Mg4TeSe2S [P-4m2, No. 115], 600 K
functional: r2SCAN+rVV10
lattice thermal conductivity: 4.3 W/(m K)
isotopically pure lattice thermal conductivity: 4.4 W/(m K)
lattice thermal conductivity in 100 nm grains: 2.9 W/(m K)
lattice thermal diffusivity: 2.8 mm²/s
isochoric heat capacity: 1.51 MJ/(m³ K)
heat capacity weighted anharmonic linewidth percent of frequency: 2.3

MnHfSb2O8 [Cmmm, No. 65], 300 K
functional: r2SCAN+U
lattice thermal conductivity: 20 W/(m K)
isotopically pure lattice thermal conductivity: 20 W/(m K)
lattice thermal conductivity in 100 nm grains: 11 W/(m K)
lattice thermal diffusivity: 7.7 mm²/s
isochoric heat capacity: 2.59 MJ/(m³ K)
heat capacity weighted anharmonic linewidth percent of frequency: 1.1

CuGa3P2Se2 [P-4m2, No. 115], 300 K
functional: r²SCAN
lattice thermal conductivity: 11 W/(m K)
isotopically pure lattice thermal conductivity: 11 W/(m K)
lattice thermal conductivity in 100 nm grains: 4.7 W/(m K)
lattice thermal diffusivity: 6.0 mm²/s
isochoric heat capacity: 1.79 MJ/(m³ K)
heat capacity weighted anharmonic linewidth percent of frequency: 1.4

AgIn5Te8 [P-42m], at 300 K
functional: r2SCAN+rVV10
lattice thermal conductivity (a): 2.2 W/(m K)
lattice thermal conductivity (b): 2.2 W/(m K)
lattice thermal conductivity (c): 1.1 W/(m K)
lab value: thermal conductivity = 1.08 W/(m K) (polycrystal, 295 K, laser flash)

MnAl2Se2S2 [C2, No. 5], 300 K
functional: r²SCAN
lattice thermal conductivity: 8.0 W/(m K)
isotopically pure lattice thermal conductivity: 8.2 W/(m K)
lattice thermal conductivity in 100 nm grains: 3.9 W/(m K)
lattice thermal diffusivity: 5.2 mm²/s
isochoric heat capacity: 1.56 MJ/(m³ K)
heat capacity weighted anharmonic linewidth percent of frequency: 0.90

TmPS [Pnma, No. 62], 300 K
functional: r²SCAN
lattice thermal conductivity: 6.4 W/(m K)
isotopically pure lattice thermal conductivity: 6.4 W/(m K)
lattice thermal conductivity in 100 nm grains: 4.5 W/(m K)
lattice thermal diffusivity: 3.2 mm²/s
isochoric heat capacity: 1.96 MJ/(m³ K)
heat capacity weighted anharmonic linewidth percent of frequency: 0.94

orthorhombic triiron boride, 600 K
functional: r²SCAN
remark: metallic, and in good metals electrons carry most of the heat; by PBEsol, their part is 7.5 W/(m K) at 300 K; the lattice part leaves out scattering by electrons, so may be too high
lattice thermal conductivity: 5.5 W/(m K)
isotopically pure lattice thermal conductivity: 5.6 W/(m K)
lattice thermal conductivity in 100 nm grains: 4.4 W/(m K)
lattice thermal diffusivity: 1.4 mm²/s
isochoric heat capacity: 3.96 MJ/(m³ K)
heat capacity weighted anharmonic linewidth percent of frequency: 1.7

Ti2Pt2InSb [I-42d, No. 122], 600 K
functional: r²SCAN
lattice thermal conductivity: 6.5 W/(m K)
isotopically pure lattice thermal conductivity: 6.5 W/(m K)
lattice thermal conductivity in 100 nm grains: 3.8 W/(m K)
lattice thermal diffusivity: 3.2 mm²/s
isochoric heat capacity: 2.06 MJ/(m³ K)
heat capacity weighted anharmonic linewidth percent of frequency: 1.3

orthorhombic SRO, 300 K
functional: r²SCAN
lattice thermal conductivity: 4.5 W/(m K)
isotopically pure lattice thermal conductivity: 4.5 W/(m K)
lattice thermal conductivity in 100 nm grains: 3.5 W/(m K)
lattice thermal diffusivity: 1.6 mm²/s
isochoric heat capacity: 2.80 MJ/(m³ K)
heat capacity weighted anharmonic linewidth percent of frequency: 2.4
lab value: thermal conductivity = 5.97 W/(m K) (perovskite)

olivine-type NaTmGeO4, 600 K
functional: r²SCAN
lattice thermal conductivity (a): 2.2 W/(m K)
lattice thermal conductivity (b): 3.3 W/(m K)
lattice thermal conductivity (c): 2.4 W/(m K)

SrFe2(SO3)4 [P2/m], at 300 K
functional: r2SCAN+U
lattice thermal conductivity (a): 2.7 W/(m K)
lattice thermal conductivity (b): 4.7 W/(m K)
lattice thermal conductivity (c): 2.6 W/(m K)

Li2CdSiO4 [Pnma, No. 62], 300 K
functional: r²SCAN
lattice thermal conductivity (a): 4.2 W/(m K)
lattice thermal conductivity (b): 8.3 W/(m K)
lattice thermal conductivity (c): 6.2 W/(m K)

AuScO2 [R-3m, No. 166], 300 K
functional: r²SCAN
lattice thermal conductivity: 17 W/(m K)
isotopically pure lattice thermal conductivity: 17 W/(m K)
lattice thermal conductivity in 100 nm grains: 11 W/(m K)
lattice thermal diffusivity: 7.2 mm²/s
isochoric heat capacity: 2.41 MJ/(m³ K)
heat capacity weighted anharmonic linewidth percent of frequency: 1.6

palladium(II) selenide [P42/m, No. 84], 600 K
functional: r²SCAN
lattice thermal conductivity (a): 4.7 W/(m K)
lattice thermal conductivity (b): 4.7 W/(m K)
lattice thermal conductivity (c): 3.4 W/(m K)

Ba5SrS6 [C2/m], at 300 K
functional: r2SCAN+rVV10
lattice thermal conductivity (a): 4.9 W/(m K)
lattice thermal conductivity (b): 4.7 W/(m K)
lattice thermal conductivity (c): 5.0 W/(m K)

SrMg2Bi2 [P-3m1, No. 164], 600 K
functional: r2SCAN+rVV10
lattice thermal conductivity: 2.6 W/(m K)
isotopically pure lattice thermal conductivity: 2.6 W/(m K)
lattice thermal conductivity in 100 nm grains: 1.9 W/(m K)
lattice thermal diffusivity: 2.0 mm²/s
isochoric heat capacity: 1.30 MJ/(m³ K)
heat capacity weighted anharmonic linewidth percent of frequency: 2.4

Ba3ZnTiWO9 [P63mc], at 300 K
functional: r²SCAN
lattice thermal conductivity: 2.3 W/(m K)
isotopically pure lattice thermal conductivity: 2.3 W/(m K)
lattice thermal conductivity in 100 nm grains: 2.0 W/(m K)
lattice thermal diffusivity: 0.96 mm²/s
isochoric heat capacity: 2.42 MJ/(m³ K)
heat capacity weighted anharmonic linewidth percent of frequency: 3.0

LiHgPS4 [I-4], at 300 K
functional: r²SCAN
lattice thermal conductivity (a): 0.69 W/(m K)
lattice thermal conductivity (b): 0.69 W/(m K)
lattice thermal conductivity (c): 0.93 W/(m K)

SrCoP2O7 [P21/c], at 300 K
functional: r2SCAN+U
lattice thermal conductivity (a): 2.9 W/(m K)
lattice thermal conductivity (b): 2.6 W/(m K)
lattice thermal conductivity (c): 2.4 W/(m K)

InSiP3 [Pnma, No. 62], 300 K
functional: r²SCAN
lattice thermal conductivity: 3.9 W/(m K)
isotopically pure lattice thermal conductivity: 3.9 W/(m K)
lattice thermal conductivity in 100 nm grains: 2.5 W/(m K)
lattice thermal diffusivity: 2.3 mm²/s
isochoric heat capacity: 1.72 MJ/(m³ K)
heat capacity weighted anharmonic linewidth percent of frequency: 1.5

calcium nitride fluoride [Fd-3m, No. 227], 300 K
functional: r²SCAN
lattice thermal conductivity: 3.8 W/(m K)
isotopically pure lattice thermal conductivity: 3.9 W/(m K)
lattice thermal conductivity in 100 nm grains: 2.7 W/(m K)
lattice thermal diffusivity: 1.6 mm²/s
isochoric heat capacity: 2.35 MJ/(m³ K)
heat capacity weighted anharmonic linewidth percent of frequency: 4.6

Na2Mg2AsP [P4mm, No. 99], 300 K
functional: r²SCAN
lattice thermal conductivity (a): 2.2 W/(m K)
lattice thermal conductivity (b): 2.2 W/(m K)
lattice thermal conductivity (c): 1.4 W/(m K)

Ag2ZnIn2S5 [Cm, No. 8], 300 K
functional: r²SCAN
lattice thermal conductivity: 1.3 W/(m K)
isotopically pure lattice thermal conductivity: 1.3 W/(m K)
lattice thermal conductivity in 100 nm grains: 0.97 W/(m K)
lattice thermal diffusivity: 0.79 mm²/s
isochoric heat capacity: 1.63 MJ/(m³ K)
heat capacity weighted anharmonic linewidth percent of frequency: 2.8

actinium oxychloride [P4/nmm, No. 129], 600 K
functional: r²SCAN
lattice thermal conductivity (a): 3.4 W/(m K)
lattice thermal conductivity (b): 3.4 W/(m K)
lattice thermal conductivity (c): 1.1 W/(m K)

AlTaO4 [C2/m], at 600 K
functional: r²SCAN
lattice thermal conductivity: 8.0 W/(m K)
isotopically pure lattice thermal conductivity: 8.0 W/(m K)
lattice thermal conductivity in 100 nm grains: 5.0 W/(m K)
lattice thermal diffusivity: 2.5 mm²/s
isochoric heat capacity: 3.17 MJ/(m³ K)
heat capacity weighted anharmonic linewidth percent of frequency: 3.2

silicon ditelluride [P21/c, No. 14], 600 K
functional: r2SCAN+rVV10
lattice thermal conductivity: 0.70 W/(m K)
isotopically pure lattice thermal conductivity: 0.71 W/(m K)
lattice thermal conductivity in 100 nm grains: 0.62 W/(m K)
lattice thermal diffusivity: 0.59 mm²/s
isochoric heat capacity: 1.20 MJ/(m³ K)
heat capacity weighted anharmonic linewidth percent of frequency: 2.3

LaSiBO5 [P31, No. 144], 600 K
functional: r²SCAN
lattice thermal conductivity: 2.4 W/(m K)
isotopically pure lattice thermal conductivity: 2.4 W/(m K)
lattice thermal conductivity in 100 nm grains: 2.1 W/(m K)
lattice thermal diffusivity: 0.78 mm²/s
isochoric heat capacity: 3.06 MJ/(m³ K)
heat capacity weighted anharmonic linewidth percent of frequency: 3.3

Ba4AgCuO6 [Cmcm, No. 63], 600 K
functional: r²SCAN
lattice thermal conductivity: 1.8 W/(m K)
isotopically pure lattice thermal conductivity: 1.8 W/(m K)
lattice thermal conductivity in 100 nm grains: 1.5 W/(m K)
lattice thermal diffusivity: 0.80 mm²/s
isochoric heat capacity: 2.26 MJ/(m³ K)
heat capacity weighted anharmonic linewidth percent of frequency: 6.0

La3BS6 [Cmc21, No. 36], 600 K
functional: r²SCAN
lattice thermal conductivity: 1.2 W/(m K)
isotopically pure lattice thermal conductivity: 1.2 W/(m K)
lattice thermal conductivity in 100 nm grains: 0.97 W/(m K)
lattice thermal diffusivity: 0.75 mm²/s
isochoric heat capacity: 1.62 MJ/(m³ K)
heat capacity weighted anharmonic linewidth percent of frequency: 4.3

Ga4Al2O9 [P-3c1, No. 165], 600 K
functional: r²SCAN
lattice thermal conductivity: 6.0 W/(m K)
isotopically pure lattice thermal conductivity: 6.0 W/(m K)
lattice thermal conductivity in 100 nm grains: 4.4 W/(m K)
lattice thermal diffusivity: 1.5 mm²/s
isochoric heat capacity: 4.06 MJ/(m³ K)
heat capacity weighted anharmonic linewidth percent of frequency: 3.5

zinc tin arsenide [R3m, No. 160], 600 K
functional: r2SCAN+rVV10
lattice thermal conductivity: 6.6 W/(m K)
isotopically pure lattice thermal conductivity: 6.7 W/(m K)
lattice thermal conductivity in 100 nm grains: 3.7 W/(m K)
lattice thermal diffusivity: 4.0 mm²/s
isochoric heat capacity: 1.64 MJ/(m³ K)
heat capacity weighted anharmonic linewidth percent of frequency: 2.7

MgGaVO4 [P4122, No. 91], 300 K
functional: r2SCAN+U
lattice thermal conductivity (a): 32 W/(m K)
lattice thermal conductivity (b): 32 W/(m K)
lattice thermal conductivity (c): 31 W/(m K)